Calculated properties

At the r2SCAN meta-GGA level, BaCaZn2Ga2 (P-3m1) shows a real part of the dielectric function at 633 nm of -0.30 and an imaginary dielectric function ε2(633 nm) of 19.
According to r2SCAN meta-GGA, Ca2Pt3AgGa4 (P-4m2) has a bare intraband plasma frequency ħω_p of 4.76 eV, an unscreened plasma energy (minimum over polarisation directions) of 3.80 eV, a ħω of the lowest plasmon of 12.24 eV, a plasmonic FOM (−Re ε/Im ε) at 633 nm of 1.0, a solar absorptance at zero transmittance of 29 % and a luminous transmittance of a 10 nm thick film of 36 %.
According to r²SCAN+rVV10 shifted to the HSE06 gap, NaLiScCl5 (C2/c) has a lowest photon energy with direct absorption coefficient α_dir ≥ 1 μm⁻¹ of 5.35 eV, a computed excess of the optical onset over the energy gap of 0.09 eV, a lowest photon energy with direct absorption coefficient α_dir ≥ 10 μm⁻¹ of 5.52 eV, a direct absorption coefficient at 589 nm of 0.00 per μm and an ideal solar cell efficiency for a 0.5 μm thick absorber with direct absorption only of 0.0 %.
At the HSE06 hybrid DFT level, 3R-AgRhO2 shows a computed band gap Eg of 2.11 eV. In the lab, it shows an optical gap of 1.7 eV (the onset of absorption, at an unstated temperature, by diffuse reflectance, on a powder in KBr).
At the r²SCAN+U level, Gd2NiO4 (I4/mmm) shows an ab-plane effective electron mass of 0.61 m0 and an electron effective mass along c of 0.84 m0.
According to r²SCAN+U shifted to the HSE06 gap, AcFeO3 (Pm-3m) has a long-wavelength index of refraction of 2.22, an ion-clamped dielectric constant of 4.93, an optical constant n at 589 nm of 2.29, a reciprocal dispersive power of 22, a lowest photon energy with direct absorption coefficient α_dir ≥ 1 μm⁻¹ of 3.85 eV and a computed excess of the optical onset over the energy gap of 0.15 eV.
At the r2SCAN meta-GGA level, ScIrAl (Pnma) shows a bare intraband plasma frequency ħω_p of 3.15 eV, an unscreened plasma energy (minimum over polarisation directions) of 2.65 eV, a ħω of the lowest plasmon of 18.50 eV, a solar absorptance at zero transmittance of 48 %, a luminous transmittance of a 10 nm thick film of 22 % and a spectral width of the indefinite-permittivity range of 0.00 eV.
At the r²SCAN+rVV10 level, SrRhBi2 (P4/nmm) shows an average volume per atom of 27.6 Å3/atom.
At the r2SCAN meta-GGA level, La3Ag4Si2 (C2/m) shows a bulk modulus B0 of 73 GPa.
At the r²SCAN+rVV10 level, Sc(ClO4)2(OH)·H2O (P2_1/c) shows a minimum hydrogen–oxygen bond distance d_min of 0.97 angstrom, a minimum chlorine–oxygen bond distance d_min of 1.42 angstrom and a minimum scandium–oxygen bond distance d_min of 2.02 angstrom.
According to r2SCAN meta-GGA, TiCo5 (Cmmm) has an Im ε_inter at ħω = 0.5 eV of 52, an Im ε_inter at ħω = 0.75 eV of 54, an Im ε_inter at ħω = 1 eV of 44, an Im ε_inter at ħω = 1.25 eV of 40, an Im ε_inter at ħω = 1.5 eV of 37 and an Im ε_inter at ħω = 2 eV of 29.
At the HSE06 hybrid DFT level, Mn2Cr(PO4)3 (C2/c) shows a computed Eg (direct) of 2.55 eV.
According to r2SCAN meta-GGA, BaAgAu3 (Cmcm) has an average partial charge on barium by Bader partitioning of 1.42 e, an average partial charge on silver by Bader partitioning of 0.00 e and an average partial charge on gold by Bader partitioning of -0.48 e.
According to r²SCAN+rVV10, C4H12Cl4FeN (Pma2) has an average volume per atom of 12.4 Å3/atom. In the lab, it shows a volume of 13.50 Å³/atom (295 K, diffraction).
According to r²SCAN+rVV10, calcium astatide (P-3m1) has an ab-plane effective electron mass of 0.51 m0 and an electron effective mass along c of 2.9 m0.
According to r²SCAN+rVV10, C26H28CoN2O10 (P-1) has a computed band gap Eg of 1.76 eV.